Simulation summary

| crystal | space group | system | method | remark | result | experimental value |
|---|---|---|---|---|---|---|
| ZrSnSe₃Te | P3m1 | - | SCAN | - | density of states within about 0.2 eV of the Fermi energy 0.190 states/eV per atom | - |
| ScHf₄N₄ | I4/m | - | r2SCAN meta-GGA | - | density of states within about 0.2 eV of the Fermi energy 0.324 states/eV per atom | - |
| Au₂Cu₂Sn | I4mm | - | HISS | - | density of states within about 0.2 eV of the Fermi energy 0.199 states/eV per atom | - |
| Ni2As | P4/nmm | - | rev-vdW-DF2 | - | density of states within about 0.2 eV of the Fermi energy 0.868 states/eV per atom | - |
| MgPd₅ | P6̄2m | - | DFT (PBEsol) | - | density of states within about 0.2 eV of the Fermi energy 1.256 states/eV per atom | - |
| Y2ScInO | P4/mmm | - | HSE06 hybrid DFT | - | density of states within about 0.2 eV of the Fermi energy 0.603 states/eV per atom | - |
| Ni₅Al | Cmmm | - | PBEsol+SOC | - | density of states within about 0.2 eV of the Fermi energy 1.175 states/eV per atom; highest spin moment of any atom 0.267 μB; magnitude of the largest atomic orbital magnetic moment 0.022 μB | - |
| TiTaN₂ | Pmmn | - | OFR2 | - | density of states within about 0.2 eV of the Fermi energy 0.392 states/eV per atom | - |
| B2 IrAl | Pm-3m | -2.25% uniaxial strain along [001], other dimensions held | r2SCAN-L | - | density of states within about 0.2 eV of the Fermi energy 0.331 states/eV per atom; Fermi-surface average of v_F 3.293 10⁵ m/s; strain energy 9.246 meV per atom; uniaxial stress (tension positive) -9.345 GPa | - |
| W | - | [110] axis strained by +2.25%, remaining dimensions unchanged | OFR2 | - | density of states within about 0.2 eV of the Fermi energy 0.445 states/eV per atom; Fermi-surface average of v_F 8.014 10⁵ m/s; Drude ħω_p (rms average over x, y and z) 7.367 eV; ρ_0λ averaged over transport directions 8.710 10⁻¹⁶ Ω m²; strain energy 11.75 meV per atom; uniaxial stress (tension positive) 10.63 GPa | W (Im-3m): product of resistivity and mean free path = 10.1 10⁻¹⁶ Ω m² (film, by Fuchs' model, Fuchs-Sondheimer fit of resistivity against thickness); unstrained W (Im-3m): plasma energy = 7 eV (infrared surface-wave interferometry) |
| NiTaP₂ | P6₃/mmc | - | HISS | - | density of states within about 0.2 eV of the Fermi energy 0.270 states/eV per atom | - |
| MgLaCu₂ | Fm3̄m | - | HISS | - | density of states within about 0.2 eV of the Fermi energy 0.778 states/eV per atom; Fermi-surface average of v_F 4.764 10⁵ m/s | - |
| TiNi₄Cu | F4̄3m | keeping the ScNi₄Cu lattice | TM | doubtful | density of states within about 0.2 eV of the Fermi energy 0.654 states/eV per atom | - |
| Cu₃AsSe₄ | P4̄3m | pressurized to 1.5 GPa | DFT (PBEsol) | - | density of states within about 0.2 eV of the Fermi energy 0.386 states/eV per atom | - |
| Fe₂Ni₃Ag | P4/mmm | - | PBEsol+SOC | - | density of states within about 0.2 eV of the Fermi energy 0.785 states/eV per atom; highest spin moment of any atom 2.580 μB; magnitude of the largest atomic orbital magnetic moment 0.056 μB | - |
| Hf₄GaSi | I422 | - | MS2 | - | density of states within about 0.2 eV of the Fermi energy 0.701 states/eV per atom | - |
| Sr2Cu2CoO2S2 | I4/mmm | - | r2SCAN meta-GGA | doubtful: the run may have ended in a false, metastable or unconverged electronic or spin state | density of states within about 0.2 eV of the Fermi energy 0.236 states/eV per atom; degree of spin polarisation around E_F -77.10 %; highest spin moment of any atom 2.109 μB | ordered moment = 3.81 μB (for Co, powder neutron diffraction) |
| SnSiGe₂ | P3m1 | pressurized to 3 GPa | r2SCAN meta-GGA | - | density of states within about 0.2 eV of the Fermi energy 0.056 states/eV per atom | - |
| CaPtSi₃ | I4mm | - | r2SCAN meta-GGA | - | density of states within about 0.2 eV of the Fermi energy 0.264 states/eV per atom; Drude ħω_p (rms average over x, y and z) 4.822 eV; ħω_p,ab 5.064 eV; Drude plasma energy ħω_p along the c axis 4.298 eV; ρ_0λ averaged over transport directions 16.67 10⁻¹⁶ Ω m²; resistivity–mean free path product in the basal plane 15.71 10⁻¹⁶ Ω m² | - |
| SnReS3Se | P3m1 | - | rVV10 | - | density of states within about 0.2 eV of the Fermi energy 0.441 states/eV per atom; C11 129.5 GPa; C12 79.57 GPa; C13 13.34 GPa; C33 53.33 GPa; C44 -16.31 GPa | - |
| PdNiSn₄ | P4/mmm | pressurized to 6 GPa | vdW-DF3-opt1 | - | density of states within about 0.2 eV of the Fermi energy 0.411 states/eV per atom | - |
| Au₃InSb₂ | I4/mmm | - | r2SCAN+rVV10 | - | density of states within about 0.2 eV of the Fermi energy 0.390 states/eV per atom | - |
| Si₃Al₅ | Cmmm | keeping the Ga₃Al₅ lattice | WC | - | density of states within about 0.2 eV of the Fermi energy 0.431 states/eV per atom | - |
| Hf₂GaO | R3m | - | vdW-DF3-opt1 | - | density of states within about 0.2 eV of the Fermi energy 0.864 states/eV per atom; Fermi-surface average of v_F 2.285 10⁵ m/s | - |